| crystal | symmetry | case | theory | remark | heat of formation [eV per atom] | experiment |
|---|---|---|---|---|---|---|
| Hf2RuAl3 | P63/mmc | - | LDA | doubtful: it includes the strain energy of another functional's geometry | -0.56 | - |
| SnSi4C5 | Cm | - | GGA-PBEsol | - | -0.01 | - |
| CaZnCdTeO6 | R3 | - | r²SCAN | - | -1.79 | - |
| Ge2Zn2SeTe3 | P3m1 | - | PET-OMAD-S (machine-learned potential) | doubtful: it includes the strain energy of another functional's geometry | -0.08 | - |
| SnSbAs2 | R3m | - | RPA@r2SCAN | doubtful: it includes the strain energy of another functional's geometry | 0.10 | - |
| La6InGe2 | P-62m | - | HSE | - | -0.63 | - |
| cesium tetrafluoroaurate(III) (CsAuF4) | P4/mmm | - | r²SCAN | - | -1.82 | - |
| W3CoNi4 | P4/mmm | - | OFR2 | doubtful: it includes the strain energy of another functional's geometry | 0.08 | - |
| B2 IrAl | Pm-3m | - | HSE | - | -1.17 | formation enthalpy -0.9613 eV/atom (powder, direct synthesis calorimetry) |
| Co5PdMn2 | R3m | - | SevenNet-l3i5 (machine-learned potential) | - | 0.03 | - |
| LaRuPb | P4/nmm | - | r2SCAN+rVV10 | - | -0.39 | - |
| Zr2WMo | P4mm | - | GGA-PBEsol | - | 0.02 | - |
| LaIrPtSi2 | P4/nmm | - | SevenNet-l3i5 (machine-learned potential) | - | -1.11 | - |
| BaHgPb | P63/mmc | - | SG4 | - | -0.51 | - |
| BaCuSn2 | Cmcm | - | GAM | - | -0.21 | - |
| lanthanum monoantimonide (LaSb) | P4/mmm | - | BLYP | - | -0.98 | LaSb (Fm-3m): formation enthalpy -261.1 kJ/mol (300 K, direct-reaction isoperibol calorimetry) |
| lead hafnium oxide (PbHfO3) | P4mm | - | r²SCAN | - | -2.85 | - |
| ZrTeF2 | Pmmn | - | GGA-PBEsol | - | -2.50 | - |
| Nb6C5N | P-31m | - | PET-OMAD-S (machine-learned potential) | - | -0.71 | - |
| Cs2TlBiCl6 | Fm-3m | - | HSE | - | -1.51 | - |
| Pb5SnSe6 | C2/m | - | MACE-MPA-0 (machine-learned potential) | - | -0.55 | - |
| Cr4AgZnS8 | F-43m | - | r2SCAN+rVV10 | - | -0.99 | - |
| AuCu4Ag2In2 | C2/m | - | r²SCAN | - | 0.00 | - |
| Ti3Ta2AlC2 | P3m1 | - | HSE | doubtful: it includes the strain energy of another functional's geometry | -0.62 | - |
| LiInGeSe4 | I-4 | - | WC | - | -0.60 | - |
| K2MgZrSe3S | C2/m | C2/m ordering, 44% unlike pairs | PET-OMat-S (machine-learned potential) | - | -1.35 | - |
| BClBrI | P21/m | - | PET-MAD-S 1.6+D3(BJ) (machine-learned potential) | - | -0.77 | - |
| ZnHg4Se2Te3 | C2/m | - | SevenNet-0 (machine-learned potential) | - | -0.10 | - |
| In2GaPAs2 | Pm | - | r2SCAN+rVV10 | doubtful: it includes the strain energy of another functional's geometry | -0.35 | - |
| Cu2ZnSiSSe3 | Cm | Cm ordering, 50% unlike pairs | r²SCAN | - | -0.53 | - |
| ZrPtNi3Pd | Cc | - | PET-OMat-S (machine-learned potential) | - | -0.47 | - |
| LiPd2Zn | Fm-3m | - | MACE-MPA-0 (machine-learned potential) | - | -0.57 | - |